Calculated properties

rhombohedral ordered Mg0.4Cd0.2Zn0.4Se (space group R3m, rhombohedral) (biaxially strained by +0.5% in the (0001) plane) was studied in HSE06, where its calculated minimum vertical band gap equals 2.189 eV.
Within r2SCANh, cubic GaVO4 (space group F-43m, cubic) (in the unit cell of AlVO4) is found to have a calculated E_g of 5.17 eV.
ZrV4W (space group F-43m) was studied in PET-OMat-S (machine-learned potential), where its lowest optical phonon frequency at Γ (imaginary shown as negative) equals 142.6 cm-1.
Within LDA, monoclinic Ta2Ru2NiCo3 (space group C2/m, monoclinic) is found to have a density of states within about 0.2 eV of the Fermi energy of 1.078 states/eV per atom.
Within r2SCAN, monoclinic LuSc3Ti2Co6 (space group Cm, monoclinic) (remark: doubtful) is found to have a net spin moment of 0.23 μB per atom.
RbIrS2 (space group R3m) was studied in PBEsol, where its total (electronic + ionic) dielectric constant equals 10.8.
monoclinic InBPSb (space group P2_1/m, monoclinic) was studied in HSE06, where its formation enthalpy equals 0.24 eV atom⁻¹.
In experiments on BaSi2 (orthorhombic, Pnma), the highest zone-centre phonon is 486 cm⁻¹ (film, Raman microscopy). Within r2SCAN, SrSi2-type BaSi2 (biaxially strained by -1% in the (111) plane) (remark: without LO-TO splitting) is found to have a maximum zone-center phonon frequency (no LO-TO splitting) of 366 cm-1.
Within PBEsol, SrHOI (space group P63mc) is found to have an atomic volume of 21.9 Å^3/atom.
monoclinic Ag2HgSiSe3Te (space group Cm, monoclinic) was studied in optB86b-vdW (remark: doubtful: it includes the strain energy of another functional's geometry), where its formation enthalpy equals -0.14 eV atom⁻¹.
Within PBEsol, rhombohedral NaRb2TlF6 (space group R-3, rhombohedral) (biaxially strained by -0.75% in the (0001) plane) is found to have an atomic volume of 17.0 Å^3/atom.
As measured, BaMgF4 (Cmc21) has a volume of 14.44 Å³/atom (100 K, diffraction). Within r2SCAN, orthorhombic BaMgF4 (space group Cmcm, orthorhombic) is found to have an atomic volume of 14.2 Å^3/atom.
hexagonal TiPtCu (space group P-6m2, hexagonal) was studied in SCAN+rVV10, where its density of states within about 0.2 eV of the Fermi energy equals 0.919 states/eV per atom and its mean Fermi velocity ⟨v_F⟩ equals 4.209 10⁵ m/s.
Within r2SCAN+D3(BJ), rhombohedral MgHfO3 (space group R-3, rhombohedral) is found to have an orientationally averaged electronic relative permittivity ε_r,∞ of 3.709, a direction-averaged n(0) of 1.926 and a birefringence (n_e − n_o) of -0.136.
orthorhombic SrCd2GeSi (space group Fmm2, orthorhombic) was studied in r2SCAN, where its unit-cell parameter a equals 6.473 Å, its lattice parameter b equals 6.453 Å, its c equals 11.12 Å, its density equals 5.909 g/cm^3, its ⟨d_NN⟩ equals 2.755 Å and its average distance between Cd and its 4 nearest neighbours equals 2.767 Å.
orthorhombic Ca2ZnTe2S (space group Immm, orthorhombic) was studied in WC (remark: without LO-TO splitting), where its maximum zone-center phonon frequency (no LO-TO splitting) equals 259 cm-1.
Within PET-OMat-S (machine-learned potential), tetragonal CaRhGeSi2 (space group I4mm, tetragonal) (remark: without LO-TO splitting) is found to have a maximum zone-center phonon frequency (no LO-TO splitting) of 346 cm-1.
monoclinic Pd2GeO6 (space group C2/m, monoclinic) was studied in r2SCAN+rVV10, where its m_e* equals 0.97 m0.
tetragonal TiPtAg (space group P4/nmm, tetragonal) was studied in HSE12s, where its calculated E_g equals 0.00 eV.
Within r2SCAN, rhombohedral YSc2AlN4 (space group R3m, rhombohedral) is found to have a m_e* of 0.29 m0.
Experiment gives InN (P63mc) a volume of 15.39 Å³/atom (diffraction). hexagonal InN (space group P6_3/mmc, hexagonal) was studied in r2SCAN, where its atomic volume equals 13.0 Å^3/atom.
tetragonal TaPd2Ni (space group P4/mmm, tetragonal) (biaxially strained by -2.4% in the (001) plane) was studied in PBEsol, where its atomic volume equals 13.8 Å^3/atom.
tetragonal TiNbSi2As2 (space group P4mm, tetragonal) was studied in BEEF-vdW, where its atomic volume equals 16.1 Å^3/atom.
triclinic CdGaAlSSe3 (space group P1, triclinic) was studied in HSE12, where its m_e* equals 0.21 m0.